Simulation summary

Crystal & Space group & Functional & Remark & Volume per atom [Å³/atom] & experiment \\
\hline
tetragonal Zr$_{2}$PdAl & P4/mmm & MACE-MPA-0 (machine-learned potential) & - & 19.0 & - \\
Ti2Pd3 & Cmcm & MEAM (force field) & doubtful & 15.3 & volume 15.33 Å³/atom (diffraction) \\
monoclinic NbWV$_{2}$S$_{5}$Te$_{3}$ & Pm & r2SCAN+D3(BJ) & - & 21.5 & - \\
trigonal Sc$_{3}$HfC$_{2}$Sb$_{2}$ & P3m1 & PET-OMat-S (machine-learned potential) & - & 17.9 & - \\
triclinic MnAs$_{2}$F$_{12}$ & P-1 & LDA+U & - & 11.4 & - \\
monoclinic AuO & P2$_{1}$/c & DFT (r2SCAN) & - & 14.8 & - \\
orthorhombic Sr$_{2}$Cu$_{3}$O$_{5}$ & Cmmm & DFT (r2SCAN) & - & 13.1 & - \\
RuCrO4 & Cmmm & r2SCAN+rVV10 & doubtful & 10.0 & - \\